AlGa2Ir3 (P4/mmm, no. 123), -0.75% (001) biaxial strain
functional: r2SCAN
relative change in the (001) interplanar spacing: 1.263 %

CuPtTi (P4/nmm, no. 129)
functional: PBEsol
mean atomic volume: 14.3 Å^3/atom

SrBePH (P3m1), on the lattice of CaBePH
functional: PBEsol
calculated bandgap energy: 1.10 eV

PSnSr4 (P4/mmm, no. 123)
functional: PET-MAD-S 1.6 (machine-learned potential)
bulk modulus K: 30 GPa

Al5As3O3 (Pmm2)
functional: SevenNet-0 (machine-learned potential)
mean atomic volume: 20.0 Å^3/atom

fluorite-type barium dibromide (Fm-3m, no. 225)
functional: r2SCAN+D3(BJ)
mean atomic volume: 37.7 Å^3/atom
observed: BaBr2 (Pnma): volume 33.90 Å³/atom (diffraction)

CdS5SeZn5 (P3m1, no. 156)
functional: HSEsol
calculated bandgap energy: 2.33 eV

BrH2I3Tl2 (Fmm2, no. 42)
functional: PBEsol
ΔEf: -0.51 eV/atom

Al2Cd2O5 (Ima2, no. 46), lattice parameters set to Ca2Al2O5 values
functional: r2SCAN+D3(BJ)
lowest ω_opt(Γ) (< 0 if imaginary): -134.2 1/cm
orientationally averaged electronic relative permittivity εr,∞: 3.871
static refractive index n(0) averaged over directions: 1.968

Rb2YScSe4 (P2/m), +2.4% uniaxial strain along [001], other dimensions held
functional: evGW@r2SCAN
calculated smallest valence-to-conduction band gap at the same k-point: 3.843 eV

ZnInGaTeS3 (P1)
functional: HSE06
density: 4.456 g/cc
mean nearest-neighbour distance: 2.383 Å
a-axis lattice constant: 5.513 Å
b-axis length: 5.587 Å
lattice parameter c: 6.759 Å
average bond length from Te to its 3 closest atoms: 2.674 Å

HI2K (I4/mcm, no. 140)
functional: EV93
electron effective mass m*: 0.83 m0